1. Ag₂CdGeS₂Se₂ (Fmm2, #42): DFT (LDA) (remark: doubtful: it includes the strain energy of another functional's geometry) formation energy per atom -0.29 eV/atom
2. CaYPS (R3m, #160): PET-OMat-S (machine-learned potential) formation energy per atom -1.82 eV/atom
3. FrK₂I₂Br (Cm, #8): AM05 calculated bandgap 3.69 eV
4. BaMnSnSb (Cmcm, #63): DFT-PBEsol magnetic moment 0.72 μB per atom
5. WRu₂Si (P4/mmm, #123): LDA (VWN) mean density of states in a window of roughly ±0.2 eV centred on E_F 0.587 states/eV per atom, mean Fermi speed 5.203 10⁵ m/s
6. V₂PdN (R3̄m, #166): DFT-r2SCAN formation energy per atom -0.78 eV/atom
7. post-perovskite CaSnO₃, +2% uniaxial strain along [100], other dimensions held: GW (G0W0@PBEsol) calculated bandgap 3.95 eV; vs expt.: unstrained CaSnO3 (Pnma): optical gap 4.44 eV (at an unstated temperature)
8. α-Sn, -2% uniaxial strain along [110]: PET-MAD-S 1.6 (machine-learned potential) strain energy per atom 2.573 meV atom⁻¹, axial stress under uniaxial loading (tensile positive) -1.078 GPa
9. MgCdGe₂As₄ (I4̄, #82), at 2 GPa: DFT-r2SCAN V/N 24.2 Å^3/atom
10. Pb2HgSn3Se6 (C2/m): r2SCAN0 calculated bandgap 1.16 eV
11. Hf4CuGaC2 (P-6m2): WC mean density of states in a window of roughly ±0.2 eV centred on E_F 0.497 states/eV per atom
12. BaSrPb₄Te₆ (C2/m, #12): DFT-HSE06 V/N 36.7 Å^3/atom
13. Sr2Ge (Fm-3m): DFT-r2SCAN formation energy per atom -0.64 eV/atom
14. RhGaS (Pmn2₁, #31), -2% uniaxial strain along [010]: DFT-HSE06 calculated smallest valence-to-conduction band gap at the same k-point 1.167 eV, strain energy per atom 3.918 meV atom⁻¹, axial stress under uniaxial loading (tensile positive) -3.838 GPa
15. Sn₅Se₃Te₂ (C2/m, #12): DFT-PBEsol bulk modulus B_0 51 GPa
16. Cs₅CuO₂Te (P4/mmm, #123), at 1.5 GPa: DFT-r2SCAN relative volume change -6.315 %